At the PBEsol level, FeSc2Si2 (Immm) shows a mean atomic volume of 15.6 Å3/atom.

According to r²SCAN+D3(BJ), VPO5 (P4/nmm, No. 129) has a mean atomic volume of 11.3 Å3/atom. Experiment gives VPO5 (Pnma) a volume of 11.87 Å³/atom (diffraction).

At the r2SCAN level, Ba2IrPtSe6 (Fm-3m) (at 2 GPa) shows a mean atomic volume of 25.1 Å3/atom.

According to BLYP, GaIr3C (Pm-3m, No. 221) has a mean atomic volume of 14.5 Å3/atom.

According to PET-MAD-S 1.6 (machine-learned potential), Tl2S5 (C2/m, No. 12) has a mean atomic volume of 24.9 Å3/atom. When Tl2S5 (P212121) is measured, the volume is 25.97 Å³/atom (diffraction).

According to r2SCAN, Hg2SnSTe2 (P-3m1, No. 164) has a mean atomic volume of 26.8 Å3/atom.

At the PBEsol level, Mo3Ta2C2N3 (P3m1, No. 156) shows a mean atomic volume of 10.3 Å3/atom.

According to PBEsol, Cu2BiMnSe4 (I-42m) has a mean atomic volume of 23.7 Å3/atom.

At the TM level, Al3AgPr (I4mm, No. 107) (remark: doubtful: the cell isn't fully relaxed) shows a mean atomic volume of 20.2 Å3/atom.

According to HSE06, cubic PdSe2 (at a pressure of 5 GPa) has a mean atomic volume of 19.0 Å3/atom. In the lab, PdSe2 (Pbca) at ambient pressure shows a volume of 21.20 Å³/atom (diffraction).

According to r²SCAN+rVV10, CrBr2 (C2/m, No. 12) has a mean atomic volume of 26.5 Å3/atom.

According to r2SCAN, CaRhAs (P213) (at 6 GPa) has a mean atomic volume of 20.3 Å3/atom.

According to r2SCAN, Ti2WMn3 (P4/mmm) has a mean atomic volume of 13.2 Å3/atom.

At the HSE06 level, orthorhombic Cr3C2 (at a pressure of 3 GPa) shows a mean atomic volume of 8.3 Å3/atom. In the lab, Cr3C2 (Pnma) at ambient pressure shows a volume of 8.98 Å³/atom (diffraction).

According to MACE-MPA-0 (machine-learned potential), FeLuSr2O6 (Fm-3m, No. 225) (remark: not the ground state) has a mean atomic volume of 13.3 Å3/atom.

According to BEEF-vdW, NiZr2S4 (Cm, No. 8) (uniaxial strain ε = -4.5% along [010]) has a mean atomic volume of 19.3 Å3/atom.

At the HSE06 level, Zn2Mg4Ba3Sb6 (P31m, No. 157) (uniaxial strain ε = -0.8% along [11-20]) shows a mean atomic volume of 31.2 Å3/atom.

According to MACE-MPA-0 (machine-learned potential), MoTl4S4 (P-43m, No. 215) has a mean atomic volume of 29.4 Å3/atom.

At the HSE06+D3 level, SiCl2F3I (Cmce) (at 0.5 GPa) (remark: doubtful: it relaxed to a cell whose proportions differ from the given one's by over 8%) shows a mean atomic volume of 22.8 Å3/atom.

According to PBEsol, KCsGe2H6 (Pm, No. 6) has a mean atomic volume of 18.4 Å3/atom.

At the PET-OMat-S (machine-learned potential) level, SnSi8C (R3m, No. 160) (uniaxial strain ε = -0.8% along [11-20]) shows a mean atomic volume of 19.5 Å3/atom.

At the MACE-MPA-0 (machine-learned potential) level, Pt2V2TiTa3 (I4mm, No. 107) shows a mean atomic volume of 16.1 Å3/atom.

According to PET-OMat-S (machine-learned potential), GaAlCu2Ni2Ru2 (P4mm, No. 99) has a mean atomic volume of 12.5 Å3/atom.

At the PET-OMAD-S (machine-learned potential) level, Ga2TlAg3Se6 (I-4, No. 82) shows a mean atomic volume of 25.6 Å3/atom.

According to r2SCAN, Co2NiTa (P4/mmm, No. 123) has a mean atomic volume of 11.9 Å3/atom.

According to HSE06, Ca2CdO3 (Immm) has a mean atomic volume of 13.5 Å3/atom.

According to SevenNet-l3i5 (machine-learned potential), TiCdInCl6 (P312, No. 149) has a mean atomic volume of 29.6 Å3/atom.

According to PBEsol, ZnPdRuCa2 (Imm2, No. 44) has a mean atomic volume of 20.1 Å3/atom.

At the PET-OMat-S (machine-learned potential) level, AlIn7N4P4 (P3m1, No. 156) shows a mean atomic volume of 20.3 Å3/atom.

According to r2SCAN, Ga3FeSc3Ge2 (P-62m, No. 189) has a mean atomic volume of 16.9 Å3/atom.

According to MACE-MPA-0 (machine-learned potential), In4S2SeTe3 (Imm2, No. 44) has a mean atomic volume of 27.5 Å3/atom.

At the PET-MAD-S 1.6 (machine-learned potential) level, Cu2Pt3Rh2 (R3m, No. 160) (at a pressure of 8 GPa) shows a mean atomic volume of 13.5 Å3/atom.